Simulation summary

With r2SCAN, we obtain for monoclinic Zr5C3 (#11) an average volume per atom of 16.3 Å³ per atom.
Calculations on trigonal Mo3O5 (#165) with r²SCAN+U yield an average volume per atom of 11.7 Å³ per atom.
Calculations on tetragonal Mn2FeB2 (#127) with r2SCAN yield an average volume per atom of 8.9 Å³ per atom.
Calculations on rhombohedral Fe6Be7 (#166) with r2SCAN yield an average volume per atom of 9.3 Å³ per atom.
Calculations on monoclinic Cu2PdGeO5 (#10) with r2SCAN yield an average volume per atom of 11.9 Å³ per atom.
Calculations on rhombohedral La3B2 (#148) with r2SCAN yield an average volume per atom of 24.4 Å³ per atom.
Calculations on tetragonal InAlBi2 (#129) with r²SCAN+rVV10 yield an average volume per atom of 29.5 Å³ per atom.
Calculations on cubic YCu4Sn (#216) with r2SCAN yield an average volume per atom of 15.7 Å³ per atom.
With r2SCAN, we obtain for tetragonal Co2TiIn (#123) an average volume per atom of 14.2 Å³ per atom.
With r2SCAN, we obtain for tetragonal CaCuNiTe3 (#129) an average volume per atom of 27.8 Å³ per atom.
With r2SCAN, we obtain for tetragonal Th3SeS2 (#139) an average volume per atom of 24.4 Å³ per atom.
Calculations on monoclinic MgHg3O4 (#5) with r²SCAN+rVV10 yield an average volume per atom of 14.3 Å³ per atom.
Calculations on monoclinic Ti4Te5 (#12) with r²SCAN+rVV10 yield an average volume per atom of 24.4 Å³ per atom.
Calculations on Ca2MnAl3 (P63/mmc) with r2SCAN yield an average volume per atom of 21.0 Å³ per atom.
Calculations on K2ZnSi (Cmcm) with r2SCAN yield an average volume per atom of 30.5 Å³ per atom.
With r2SCAN, we obtain for hexagonal TiCrGe (#189) an average volume per atom of 15.1 Å³ per atom.
Calculations on rhombohedral Bi2SnTe4 (#166) with r²SCAN+rVV10 yield an average volume per atom of 34.0 Å³ per atom.
With r2SCAN, we obtain for Mg2HfO4 (P4122) (no spin) an average volume per atom of 11.7 Å³ per atom.
With r²SCAN+U, we obtain for AgCrVO4 (P21/m) an average volume per atom of 11.1 Å³ per atom.
With r²SCAN+rVV10, we obtain for trigonal MgSnSe (#156) an average volume per atom of 29.6 Å³ per atom.
Calculations on rhombohedral Rb2HgP (#166) with r²SCAN+rVV10 yield an average volume per atom of 35.0 Å³ per atom.
With r2SCAN, we obtain for monoclinic Ca2GaSnN3 (#14) an average volume per atom of 14.8 Å³ per atom.
With r²SCAN+rVV10, we obtain for tetragonal ZrZnBi2 (#139) an average volume per atom of 25.3 Å³ per atom.
With r2SCAN, we obtain for CoS (P63mc) an average volume per atom of 17.9 Å³ per atom. In experiments on CoS (P63/mmc), the volume is 12.66 Å³/atom (diffraction).
Calculations on monoclinic LiMnOs3 (#13) with r2SCAN yield an average volume per atom of 14.6 Å³ per atom.
Calculations on monoclinic MoS (molybdenum monosulfide) (#6) with r²SCAN+rVV10 yield an average volume per atom of 17.4 Å³ per atom.
With r2SCAN, we obtain for tetragonal Fe4Al2GeSi (#123) an average volume per atom of 11.0 Å³ per atom.
With r2SCAN, we obtain for monoclinic ScRh3Al (#12) an average volume per atom of 14.5 Å³ per atom.
Calculations on trigonal Mn3N4 (#164) with r²SCAN+rVV10 yield an average volume per atom of 10.6 Å³ per atom.
Calculations on Fe2VSi (Fm-3m) with r2SCAN yield an average volume per atom of 11.2 Å³ per atom. When it is measured, the volume is 11.15 Å³/atom (diffraction).
Calculations on hexagonal TiWS4 (#194) with r²SCAN+rVV10 yield an average volume per atom of 18.8 Å³ per atom.
Calculations on triclinic Mn4O7 (#2) with r²SCAN+U yield an average volume per atom of 10.1 Å³ per atom.